First-principles data

Formula, Symmetry, Case, experiment, Method, Remark, Result
ZrSiO4, "P321, no. 150", -, ZrSiO4 (I41/amd): volume 10.90 Å³/atom (diffraction), rigid-ion Morse (force field), -, volume 21.3 Å³/atom
VSbO5, "Amm2, no. 38", +6.75% shear deformation between [001] and [010], -, GW (G0W0 from PBE), -, calculated band gap 2.04 eV
ordered Ge0.5Si2.5N4, "Pm, no. 6", -, -, PET-MAD-S 1.6 (machine-learned potential), -, volume 10.7 Å³/atom
AgNi2Ca, "I41/amd, no. 141", -, -, PBE, -, formation energy -0.02 eV/atom
CuGeO2, "P4/nmm, no. 129", at 5 GPa, -, PBE, -, lattice constant a 3.740 Å; lattice constant c 7.866 Å; density 5.077 g/cm³; mean distance to the nearest neighbour 2.023 Å; shortest distance from Cu to its first shell of neighbours 1.949 Å; longest distance from Cu to its first shell of neighbours 1.949 Å
SnC2O6, C222, at 2.5 GPa, -, HSE06@PBE, -, calculated smallest direct gap 3.740 eV
ZnCd2PbSe4, "P3m1, no. 156", at 4.5 GPa, -, PET-OMAD-S (machine-learned potential), -, volume 26.4 Å³/atom
CdI2-type NiTe2, -, "biaxial ε∥ = +2%, (0001) plane", -, LDA, -, "density of states within about 0.2 eV of the Fermi level 0.525 states/eV per atom; mean Fermi velocity 6.028 10⁵ m/s; energy relative to the unstrained cell 7.910 meV/atom; mean in-plane stress, positive in tension 2.804 GPa"
ordered Hf0.5Zr0.5Se2, -, freestanding sheet, -, rSCAN, -, hole mass (harmonic mean over directions) 0.186 m_e
Ni, -, -, "volume 10.94 Å³/atom (293 K, diffraction)", LDA, -, volume 10.0 Å³/atom
rock-salt NaH, -, -, "formation enthalpy -13.7 kcal/mol, or -0.297 eV/atom (rock-salt, 298 K)", PBEsol, -, formation energy -0.22 eV/atom
GeSiAs2O, "Cc, no. 9", "(100) plane strained biaxially by -3.6%, remaining dimensions unchanged", -, PBEsol, -, electron effective mass 0.28 m_e
TiSiO4, P321, -, -, revTPSS, doubtful: it includes the strain energy of another functional's geometry, formation energy -2.81 eV/atom
PtZrSi, "Pnma, no. 62", "biaxial ε∥ = +1.5%, (001) plane", "unstrained PtZrSi (Pnma): volume 16.17 Å³/atom (295 K, diffraction)", PET-OMAD-S (machine-learned potential), -, volume 16.4 Å³/atom
NbZr2HfO8, "P-4m2, no. 115", at 12 GPa, -, PBE, doubtful, density of states within about 0.4 eV of the Fermi level 0.257 states/eV per atom
Mg2Zn2TeSe3, R3m, -, -, PET-OMat-S (machine-learned potential), without LO-TO splitting, highest zone-center phonon 322 cm-1
Li2TaNbS6, P4/m, -, -, SevenNet-l3i5 (machine-learned potential), -, bulk modulus 73 GPa
2H-InCuO2, "P63/mmc, no. 194", "(11-20) plane strained biaxially by +1.6%, remaining dimensions unchanged", -, PET-MAD-S 1.6 (machine-learned potential), -, "energy relative to the unstrained cell 7.577 meV/atom; mean in-plane stress, positive in tension 5.316 GPa"
Ni2CoSi6, "P-3m1, no. 164", uniaxial strain ∥ [0001]: +2.4%, -, PBEsol, doubtful, energy relative to the unstrained cell 5.985 meV/atom
ordered InP0.25As0.75, "I-42m, no. 121", -, -, GFN1-xTB (tight binding), -, lowest optical phonon at the zone centre (negative if imaginary) 18.84 cm⁻¹
MoS2, -, "freestanding sheet, uniaxial ε = -0.5% along the shortest lattice translation", -, Stillinger-Weber (force field), -, lowest optical phonon at the zone centre (negative if imaginary) 269.5 cm⁻¹
Co2PAs2Cl, "P21, no. 4", +3.6% shear deformation between [001] and [010], -, SevenNet-0 (machine-learned potential), -, energy relative to the unstrained cell 2.878 meV/atom; shear stress 1.689 GPa
Ga6N3P2As, "P3m1, no. 156", "biaxial ε∥ = -1.2%, (0001) plane", -, revTPSS, -, calculated band gap 0.00 eV
Mg2GeSiO6, Cc, -, -, SevenNet-l3i5 (machine-learned potential), -, formation energy -2.46 eV/atom
PbRbI2Br, "P4/mmm, no. 123", at 1 GPa, -, LDA, -, electron effective mass 0.15 m_e
ordered ZnSe0.4Te0.6, "R3m, no. 160", -, -, Stillinger-Weber (force field), -, volume 26.1 Å³/atom
rock-salt SnTe, Fm-3m, -1% biaxial strain in the (110) plane, -, PET-MAD-S 1.6 (machine-learned potential), -, "energy relative to the unstrained cell 1.402 meV/atom; mean in-plane stress, positive in tension -0.707 GPa"
Fe3Ge, Pm-3m, -, a = 3.66 Å (cubic L1_2 (ε1)), PBEsol, -, density 8.568 g/cm³; mean distance to the nearest neighbour 2.544 Å; lattice constant a 3.597 Å; mean distance from the Ge site to its 12 nearest neighbours 2.544 Å
Al3P2As, "P3m1, no. 156", -, -, PBE, -, formation energy -0.58 eV/atom
ordered AlTe0.5Se0.25S0.25, "P3m1, no. 156", -, -, PBE+D3(BJ), -, lattice constant a 3.856 Å; lattice constant c 16.52 Å; density 3.701 g/cm³; mean distance to the nearest neighbour 2.518 Å; shortest distance from Se to its first shell of neighbours 2.490 Å; longest distance from Se to its first shell of neighbours 2.490 Å
orthorhombic IrSi, -, -, -, revTPSS, -, density of states within about 0.4 eV of the Fermi level 0.389 states/eV per atom
HfMg2SiO6, "R3, no. 146", -, -, mBJ, doubtful, hole mass (harmonic mean over directions) 3.266 m_e